Simulation summary

With HSE06 hybrid DFT, we obtain for Si₅C₃ [I4̄2m, #121] (uniaxial strain ∥ [001]: +1.5%) a computed Eg of 1.0 eV.

With LC-ωPBE, we obtain for monoclinic CoAs₂ (uniaxial strain ∥ [010]: -0.5%) a computed Eg of 3.9 eV. In experiments on unstrained CoAs2 (P21/c), the band gap is 0.35 eV (thermal gap, approximate).

With N12-SX, we obtain for MnFeO₂ [P4/mmm, #123] a computed Eg of 0.0 eV.

Calculations on Rb₂Li₂CaZnSe₄ [C222, #21] with DD-PBE0 yield a computed Eg of 3.7 eV.

Calculations on Cs₂ThAu₂Se₄ [C2/m, #12] with MGGAC yield a computed Eg of 1.9 eV.

Calculations on Pt₂InZn [Pmmm, #47] with SCAN yield a computed Eg of 0.0 eV.

Calculations on HgAlSI [P3m1, #156] with r2SCAN meta-GGA yield a computed Eg of 1.1 eV.

With HSE03, we obtain for MgCdSeS [Pmm2, #25] a computed Eg of 1.5 eV.

With HSE06 hybrid DFT, we obtain for Ag2PbSTe2 [Cmc21] (on the lattice of Ag2GeSTe2) a computed Eg of 0.0 eV.

Calculations on AgInSe₂ [C2/m, #12] with HSE06 hybrid DFT yield a computed Eg of 1.0 eV. Experimentally, AgInSe2 (I-42d) has a band gap of 1.22 eV (single crystal, 295 K, optical absorption edge).

With HSE06 hybrid DFT, we obtain for Hf₄AlC₂As [P6̄m2, #187] (at the lattice parameters of Hf₄SnC₂As) a computed Eg of 0.0 eV.

Calculations on In5Ga3As8 [R3m] with DFT-LDA yield a computed Eg of 0.0 eV.

With PBE0, we obtain for hexagonal LiO [P63/mmc] (+3% shear strain between [0001] and [11-20]) a computed Eg of 5.1 eV. When unstrained LiO (P63/mmc) is measured, the optical gap is 3.0 eV (powder, 295 K, UV/Vis diffuse reflectance).

Calculations on SrTiP₂O₈ [C2/m, #12] with PBEsol+U yield a computed Eg of 3.2 eV. Measurements on SrTiP2O8 (phase not stated) find an optical gap of 3.6 eV (UV absorption edge, UV-Vis absorption).

With DD-RSH-CAM, we obtain for Au₂ZnSiS₂Se₂ [C2, #5] a computed Eg of 1.7 eV.

With DD-RSH-CAM, we obtain for ScWN₃ [Ama2, #40] a computed Eg of 2.4 eV.

Calculations on BaMnO₂ [Cmcm, #63] (at the lattice parameters of BaCuO₂) with HSE06 hybrid DFT yield a computed Eg of 0.0 eV.

Calculations on CuAlGaS₃Br [Cm, #8] (applied [001]–[010] shear of +3%) with HISS yield a computed Eg of 3.0 eV.

With evGW0@PBEsol, we obtain for ZnIn₂Se₄ [P4̄2m, #111] (+2% (001) biaxial strain, out-of-plane dimension fixed) a computed Eg of 1.7 eV. Experimentally, unstrained ZnIn2Se4 (I-4) has a band gap of 1.82 eV.

With MVS, we obtain for Ag₃SbO₄ [R3c, #161] a computed Eg of 0.0 eV.

With AM05, we obtain for SrCaNI [P3̄m1, #164] (biaxial ε∥ = -1%, (0001) plane) a computed Eg of 2.1 eV.

Calculations on Cs3NaMoWO8 [P3m1] (-0.5% biaxial strain in the (0001) plane) with RS-DDH yield a computed Eg of 7.9 eV.

Calculations on Cu₂CdCl₄ [P4̄2m, #111] with PBEsol0 yield a computed Eg of 3.1 eV.

Calculations on PdCu₄ [I4/m, #87] with HSE12s yield a computed Eg of 0.0 eV.

Calculations on SrHfF6 [Fm-3m] (started as R-3) with rev-vdW-DF2 yield a computed Eg of 7.0 eV.

With DFT (PBEsol), we obtain for Al2B4N3P3 [C222] (+3% uniaxial strain along [100], other dimensions held) a computed Eg of 0.2 eV.

Calculations on CdZnSSe [P3m1, #156] (biaxial ε∥ = -2.4%, (0001) plane) with HSE06 hybrid DFT yield a computed Eg of 2.1 eV. In the lab, Cd0.5Zn0.5S0.5Se0.5 (wurtzite, P63mc) shows a band gap of 2.45 eV (film, 300 K, optical transmission).

With HSE06 hybrid DFT, we obtain for CsSnH [P2₁/m, #11] a computed Eg of 1.0 eV.

Calculations on NaHf2N3 [P-3m1] (-0.5% biaxial strain in the (0001) plane) with vdW-DF3-opt2 yield a computed Eg of 1.9 eV.

Calculations on AlSCl [P1̄, #2] with HISS yield a computed Eg of 5.7 eV.

Calculations on BaRh₃Ga₂ [P6/mmm, #191] with HISS yield a computed Eg of 0.0 eV.

With HSE06 hybrid DFT, we obtain for AgCuPS₄ [I4̄, #82] (biaxial ε∥ = -1.5%, (001) plane) a computed Eg of 0.0 eV.